DFT results

1. α-strontium uranate: r2SCAN+rVV10 strongest IR peak position 287 1/cm, maximum IR mode intensity 3937 km/mol per formula unit, total IR intensity per unit volume 74.58 km/mol per Å³, highest Γ-point phonon frequency without LO–TO splitting 691 1/cm
2. gamma-sodium molybdate: r2SCAN strongest IR peak position 837 1/cm, maximum IR mode intensity 778 km/mol per formula unit, total IR intensity per unit volume 25.52 km/mol per Å³, strength of the most intense infrared absorption line normalised to the summed strength of all lines 29 %, highest Γ-point phonon frequency without LO–TO splitting 918 1/cm; vs experiment: Na2MoO4 (cubic spinel, Fd-3m): highest zone-centre phonon 888 cm⁻¹ (powder, 300 K, Raman spectroscopy)
3. RbCl<sub>5</sub> [No. 194]: r2SCAN+rVV10 strongest IR peak position 179 1/cm, maximum IR mode intensity 1147 km/mol per formula unit, total IR intensity per unit volume 12.19 km/mol per Å³, strength of the most intense infrared absorption line normalised to the summed strength of all lines 52 %, highest Γ-point phonon frequency without LO–TO splitting 474 1/cm
4. AlO(OH) (aluminum oxyhydroxide) [No. 160]: r2SCAN+rVV10 strongest IR peak position 2430 1/cm, maximum IR mode intensity 4159 km/mol per formula unit, total IR intensity per unit volume 211.77 km/mol per Å³, strength of the most intense infrared absorption line normalised to the summed strength of all lines 63 %, highest Γ-point phonon frequency without LO–TO splitting 2430 1/cm; vs experiment: AlO(OH) (boehmite, orthorhombic, Cmc21): highest zone-centre phonon 3290 cm⁻¹ (powder, 300 K, FTIR)